According to DD-RSH-CAM, BaPtO3 (space group Cmcm) has a theoretical smallest direct gap of 3.177 eV.
According to SOGGA, InTa$_3$ (space group P4/mmm, No. 123) has a lowest optical phonon at the zone centre (negative if imaginary) of 114.0 cm⁻¹.
Experiment gives unstrained SrIn2O4 (Pnma) a volume of 13.10 Å³/atom (diffraction). According to r²SCAN, SrIn2O4 (space group Pnma) (+0.8% biaxial strain in the (001) plane) has a volume of 13.4 Å³ per atom.
At the r²SCAN+SOC level, Rh$_2$BaGeAs (space group I4mm, No. 107) (+1.5% (001) biaxial strain) shows a theoretical band gap of 0.00 eV.
According to GGA-PBEsol, Al$_3$V$_2$ (space group C2/m, No. 12) has a lowest optical phonon at the zone centre (negative if imaginary) of 190.9 cm⁻¹.
At the HSE level, La2YCd (space group P4/mmm) (remark: doubtful) shows a density of states within about 0.2 eV of the Fermi level of 1.113 states/eV per atom.
According to HSE, NaLiMgTe2 (space group P3m1) has a theoretical smallest direct gap of 2.720 eV.
At the PET-MAD-S 1.6 (machine-learned potential) level, RaInO6I (space group P312) (remark: without LO-TO splitting) shows a highest zone-center phonon of 646 cm⁻¹.
At the PET-OMat-S (machine-learned potential) level, PbSnRh$_{10}$ (space group C2/m, No. 12) (uniaxial strain ∥ [100]: +2%) (remark: without LO-TO splitting) shows a highest zone-center phonon of 211 cm⁻¹.
At the N12 level, Pb$_2$Au$_2$LiNaTe$_4$ (space group P2, No. 3) (remark: doubtful: it includes the strain energy of another functional's geometry) shows an energy of mixing from NaAuPbTe2 and LiAuPbTe2 in the P2/c structure of 2.241 meV/atom.
At the mTASK level, rock-salt BaTe shows a theoretical band gap of 3.47 eV.
At the SevenNet-l3i5 (machine-learned potential) level, Mo2CuC (space group P63/mmc) shows a shear modulus (Hill average) of 57.88 GPa, a Young's modulus (Hill average) of 157.9 GPa, an elastic constant C11 of 238.0 GPa, an elastic constant C12 of 141.9 GPa, an elastic constant C13 of 174.8 GPa and an elastic constant C33 of 317.1 GPa.